Simulation summary

r²SCAN run on O4SnSr2 in No. 64 finished: volume = 14.9 Å3/atom
r²SCAN run on Mg3Rh4Pb in R-3m finished: volume = 15.6 Å3/atom
r²SCAN run on B2 CdSm finished: volume = 27.3 Å3/atom; vs measured: volume 27.44 Å³/atom (diffraction)
r²SCAN run on B3FeNb in No. 63 finished: volume = 8.8 Å3/atom
r²SCAN run on GaO6Y3 in No. 36 finished: volume = 13.3 Å3/atom
r²SCAN run on wurtz-stannite Cu2HgS4Si finished: volume = 19.2 Å3/atom
r2SCAN+U run on CuNi9O10 in No. 2 finished: volume = 9.2 Å3/atom
r2SCAN+rVV10 run on Ge2Se3 in No. 14 finished: volume = 26.4 Å3/atom
r²SCAN run on Sb3Sn3Ti10 in No. 189 finished: volume = 18.9 Å3/atom
r²SCAN run on Li2Ca3Ga9 in Immm finished: volume = 19.0 Å3/atom
r²SCAN run on KNaSe3 in No. 36 finished: volume = 29.4 Å3/atom
r²SCAN run on KN3Si2 in No. 36 finished: volume = 11.2 Å3/atom
r²SCAN run on RbVBr3 in P63/mmc finished: volume = 30.4 Å3/atom; vs measured: volume 29.85 Å³/atom (diffraction)
r2SCAN+rVV10 run on BeCuGaSe3 in No. 9 finished: volume = 19.9 Å3/atom
revTPSS run on YAlSi in Cmcm finished: volume = 19.3 Å3/atom; vs measured: volume 19.57 Å³/atom (diffraction)
HSE06 run on ordered Mg0.8Zn0.2S in No. 160 finished: volume = 22.2 Å3/atom